First-principles data

crystal  space group  system  theory  average volume per atom [Å3/atom]  measured
tetragonal Sr$_2$ZrTiO$_6$ (strontium zirconium titanium oxide)  P4/mmm  -  PBEsol  13.0  -
monoclinic Ge$_6$SSe$_3$Te$_2$  Cm  -  r²SCAN  24.9  -
Ca2ScSbO6  I4/m  -  CHGNet 0.3.0+D3(BJ) (machine-learned potential)  12.4  -
hexagonal Zn$_2$PF  P$\bar{6}$m2  -  SevenNet-l3i5 (machine-learned potential)  17.3  -
orthorhombic Sn$_3$Ge$_3$Si$_4$  Imm2  uniaxial strain ∥ [010]: +0.75%  PBE  25.8  -
orthorhombic Pb$_2$ZrSnO$_6$ (lead zirconium tin oxide)  Amm2  +2% (001) biaxial strain  PBEsol  14.4  -
trigonal HfMoN$_2$ (hafnium molybdenum nitride)  P$\bar{3}$m1  P = 7.5 GPa  SevenNet-l3i5 (machine-learned potential)  11.0  -
Ni8GeSi3  Imm2  at 8 GPa  MACE-MPA-0 (machine-learned potential)  10.8  -
monoclinic YScSi$_2$O$_7$  C2  +2.4% (001) biaxial strain  r²SCAN  12.4  -
V2H  C2/m  +1% biaxial strain in the (001) plane  PBE  9.8  -
rhombohedral CsLaS$_2$ (cesium lanthanum sulfide)  R$\bar{3}$m  +2% (0001) biaxial strain  PBEsol  32.3  -
zinc orthosilicate phase II  -  uniaxial strain ∥ [001]: +3.6%  rigid-ion Morse (force field)  11.3  unstrained Zn2SiO4 (R-3): volume 12.52 Å³/atom (diffraction)